Calculated properties

When Y3Gd5O12 (C2/c) is calculated with HSE06, the calculated Eg^dir is 5.37 eV. When AgMg2GaS4 (Pmn21) is calculated with HSE06, the calculated Eg^dir is 3.43 eV and the calculated E_gap with SO coupling is 3.42 eV. We ran HSE06 on ZnHg2Se3 (Cc) and found that its calculated Eg^dir is 0.57 eV and its calculated E_gap with SO coupling is 0.46 eV. We ran HSE06 on Ga2Ca3P4 (C2/c) and found that its calculated Eg^dir is 1.78 eV and its calculated E_gap with SO coupling is 1.68 eV. When Sr2SiS4 (P21/m) is measured, the optical gap is 4.35 eV (roughly, the onset of absorption, at an unstated temperature, by diffuse reflectance, on a powder). When Sr2SiS4 (Pnma) is calculated with HSE06, the calculated Eg^dir is 3.93 eV. In experiments on CuScO2 (R-3m), the optical gap is 3.88 eV (3-layer polytype, powder, UV-vis absorption spectra). When delafossite CuScO2 (R-3m) is calculated with HSE06, the calculated Eg^dir is 3.65 eV. We ran HSE06 on sulvanite Cu3NbTe4 (P-43m) and found that its calculated Eg^dir is 2.04 eV and its calculated E_gap with SO coupling is 1.47 eV. In experiments on CsTmCdTe3 (Cmcm), the band gap is 2.01 eV (orthorhombic). We ran HSE06 on CsTmCdTe3 (Cmcm) (remark: 4f levels left out) and found that its calculated Eg^dir is 2.30 eV and its calculated E_gap with SO coupling is 2.01 eV. When NaPb3Cl7 (Cmcm) is calculated with HSE06, the calculated Eg^dir is 4.44 eV. When Pb9As4S15 (R3m) is measured, the band gap is 1.6 eV (gratonite). When Pb9As4S15 (R3m) is calculated with HSE06, the calculated Eg^dir is 2.28 eV. When IrBa2O5 (Pnma) is calculated with r2SCAN, the calculated Eg^dir is 0.91 eV. When ZrCaN2 (I41/amd) is calculated with HSE06, the calculated Eg^dir is 0.94 eV and the calculated E_gap with SO coupling is 0.92 eV.